DFT results

- rhombohedral LaAlO3, diffusion of interstitial copper, q = +1: HSE06 (remark: this method missed its lab check) Em (3D) 1.08 eV
- TiNiSi-type LaPtSn (space group Pnma), (001) surface, ending in PtSn over La: r2SCAN mean tensile surface stress (τ11 + τ22)/2 1.5 N/m
- brannerite CdV2O6, vanadium-site nickel, in the growth that favours it most: r2SCAN with HSE06 band edges ΔHf (EF = E_VBM + Eg/2) 3.47 eV
- pyrite-type PtAs2, hydrogen in an interstitial position: r2SCAN with HSE06 band edges donor level (0/+1) above Ev 0.61 eV, donor level (0/+1) below Ec 0.00 eV
- triclinic Mg1 O10 V4 (space group P-1): r2SCAN+U atomic volume 12.1 Å3/atom
- monoclinic HfO2 (space group P21/c), C on O's site next to Mg on Hf's site: HSE06 (remark: shallow levels aren't counted) most negative thermodynamically stable charge state -4 e
- β-Ga2O3, diffusion of interstitial zinc, q = +2: r2SCAN (remark: this method missed its lab check) migration barrier along [0 1 0] 0.55 eV
- Heusler Co2TiSn(100) surface, terminated by half a layer of Co, with TiSn beneath: r2SCAN mean tensile surface stress (τ11 + τ22)/2 1.7 N/m
- hexagonal Al1 In1 O3 (space group P6_3/mmc), indium-site tin: r2SCAN with HSE06 band edges (remark: further charges may be stable) number of unpaired electrons (q = +1) 0.00, number of unpaired electrons (q = 0) 1
- Ca2Fe7O11 (space group C2/m), (001) surface, ending in CaO over O and Fe, from the bulk band edges: HSE06 ionisation energy 2.98 eV
- tetragonal Be2 Cu1 Ga1 Te4 (space group I-42m), neutral beryllium vacancy defect, Be-rich: r2SCAN+rVV10 formation energy 1.44 eV
- HfSiO4 (space group I41/amd), P on Si's site next to a vacancy of Si: HSE06 (remark: P_Si–v_Si(-3) may not be converged; P_Si–v_Si(-5) has rearranged away from the named sites; P_Si–v_Si(-5) may not be converged; P_Si–v_Si can rearrange into a lower defect) transition level (-5/-3) above Ev 6.54 eV, transition level (-5/-3) below Ec 0.70 eV
- BaSi2O5 (space group Pnma), neutral Si vacancy, Si-rich: r2SCAN formation energy 12.97 eV
- Cu2InAlS4 (space group I-4), Mg on Al's site: r2SCAN with HSE06 band edges acceptor level (-1/0) above Ev 0.16 eV, acceptor level (-1/0) below Ec 1.91 eV
- tetragonal Ba1 Mn2 O5 Y1 (space group P4/mmm): r2SCAN net magnetic moment μ 0.00 μB per atom [measured: Ba1 Mn2 O5 Y1 (P4/nmm): saturation moment per atom = 0.1056 μB (powder, magnetization)]
- tetragonal Pd1 Ta1 (space group P4/nmm), isolated Cu solute atom: r2SCAN (remark: it replaces Pd; with a chemical potential of -0.69 eV for the replaced atom) solution energy relative to the elemental solute 0.25 eV
- BaGaSnH (space group P3m1), B on Sn's site: r2SCAN with HSE06 band edges number of unpaired electrons (q = 0) 1, number of unpaired electrons (q = -1) 0.00
- paraelectric hexagonal YMnO3 (space group P63/mmc), (10-10) surface, ending in MnO2 over Y2O2: r2SCAN+U theoretical forbidden gap width at the crystal surface 0.75 eV
- Mg2Si0.486Sn0.514 (space group Fm-3m), random alloy: r2SCAN ΔEf -0.22 eV per atom
- V0.25Mn0.75B2 (space group P6/mmm), random-alloy phase: r2SCAN mixing energy 27.4 meV atom⁻¹, regular-solution interaction parameter 0.439 eV per shared site, ρ 5.31 g/cc, excess volume relative to Vegard's law 0.4 %
- HgBeSe2 (space group Pna21): r2SCAN with HSE06 band edges p-type limit of EF − EV -0.27 eV, n-type doping limit below the CBM 0.32 eV
- monoclinic O6 Sc3 Y1 (space group P2_1/m), yttrium vacancy defect: HSE06 transition level (-1/+1) above Ev 0.77 eV, transition level (-1/+1) below Ec 3.49 eV, double acceptor level (-2/-1) above Ev 0.95 eV, double acceptor level (-2/-1) below Ec 3.32 eV, triple acceptor level (-3/-2) above Ev 1.30 eV, triple acceptor level (-3/-2) below Ec 2.97 eV
- tetragonal perovskite BaTiO3, titanium-site lanthanum: DD-RSH-CAM (remark: further charges may be stable; By its imaginary polar vibration the perfect crystal would distort at 0 K, and these numbers are for the undistorted form) acceptor level (-1/0) above Ev 1.06 eV, acceptor level (-1/0) below Ec 3.28 eV
- monoclinic S1 Te1 Zn2 (space group Cm), tellurium-site fluorine, site 2a at 0.43 0 0.79: r2SCAN with HSE06 band edges transition level (-1/+1) above Ev 1.39 eV, transition level (-1/+1) below Ec 0.72 eV
- B19′ ZrCu martensite(010) surface, ZrCu-terminated, with ZrCu beneath: r2SCAN outward relaxation of surface Zr atoms relative to the slab center -0.19 Å, outward relaxation of surface Cu atoms relative to the slab center -0.01 Å
- tetragonal Ca1 Cu1 F1 S1 (space group P4/nmm), sulfur on the fluorine site: r2SCAN with HSE06 band edges (remark: further charges may be stable) acceptor level (-1/0) above Ev 0.14 eV, acceptor level (-1/0) below Ec 2.75 eV
- quartz (SiO2) (space group P3_221), complex of hydrogen in an interstitial position and an oxygen interstitial: r2SCAN (remark: H_i–O_i(-3) may not be converged; at or just beyond a band edge in HSE06) transition level (-3/-1) above Ev 6.89 eV
- hexagonal O1 Sb2 Sr2 Zn2(10-11) surface (space group P6_3/mmc), terminated by half a layer of SrZn2, with O beneath: r2SCAN mean tensile surface stress (τ11 + τ22)/2 -0.2 N/m
- monoclinic Ir1 K2 Na2 O4(010) surface (space group P2_1/c), terminated by 2 O, with 2 Na beneath: r2SCAN surface energy γ 0.68 J m-2
- tetragonal AgGaS2, gallium-site silicon: HSE06 donor level (0/+1) above Ev 2.25 eV, donor level (0/+1) below Ec 0.03 eV
- monoclinic Ca1 F8 In2 (space group C2/m), indium interstitial: r2SCAN with HSE06 band edges (remark: further charges may be stable) transition level (+1/+3) above Ev 4.50 eV, transition level (+1/+3) below Ec 2.40 eV
- Sr3AlP3 (space group Cmce), Sr vacancy, site 8f at 0 0.17 0.15, in the growth that favours it most: r2SCAN+rVV10 with HSE06 band edges ΔHf (EF = E_VBM + Eg/2) 2.27 eV